DFT results

| Compound | Space group | Case | Theory | Remark | Calculated largest gap near E$_{F}$ [eV] | Calculated HOMO-LUMO gap [eV] | observed |
|---|---|---|---|---|---|---|---|
| GeSi$_{5}$N$_{8}$ | I$\bar{4}$, #82 | - | PBE0@PBE | - | 5.705 | 5.705 | - |
| Cd$_{2}$SSe | P3m1, #156 | neutral S vacancy ($\mathrm{V_{S}}$), supercell of 36 atoms | HSE06@PBE | - | 2.179 | 2.179 | - |
| tungsten(IV) selenide (WSe$_{2}$) | - | Ga substituting for W ($\mathrm{Ga_{W}}$) in a sheet, 1 in every 12 substituted | PBEsol | doubtful: the moment doesn't fit the electron count, so bands are partly filled on this k-mesh | 0.892 | 0.000 | - |
| caustic soda (NaOH) | Pbcm, #57 | neutral O vacancy ($\mathrm{V_{O}}$), supercell of 24 atoms | HSE06@PBE | - | 5.210 | 5.210 | - |
| c-indium sesquioxide | - | - | HSE06@PBE | - | 2.502 | 2.502 | band gap = 2.8 eV (indirect) |
| half-Heusler TiPtGe | F$\bar{4}$3m, #216 | - | LDA | - | 0.832 | 0.832 | - |
| 2H-MoSSe | P63mc | neutral Se-on-S antisite, 24-atom cell | HSE06 | - | 1.300 | 1.300 | MoSSe (P3m1): optical gap = 1.68 eV (film, 1 layer, photoluminescence) |
| Ga$_{8}$Se$_{7}$S | P3m1, #156 | - | PBE+D3(BJ) | - | 0.827 | 0.827 | - |
| Zn2SSe | R3m | As substituting for Se, 1 in 7 | PBE | - | 1.131 | 0.000 | - |
| Al$_{4}$In$_{7}$GaN$_{12}$ | P3m1, #156 | neutral Al vacancy ($\mathrm{V_{Al}}$) (site 1 of 2), supercell of 24 atoms | PBEsol | - | 0.249 | 0.000 | - |
| SnSi$_{4}$Ge$_{5}$ | Cm, #8 | Sb substituting for Si ($\mathrm{Sb_{Si}}$) (site 1 of 4), 1 in every 12 substituted | LDA | - | 0.255 | 0.000 | - |
| barium dihydride (BaH$_{2}$) | Fm$\bar{3}$m, #225 | Sr substituting for Ba ($\mathrm{Sr_{Ba}}$), 1 in every 16 substituted | HSE06@PBE | - | 2.069 | 2.069 | - |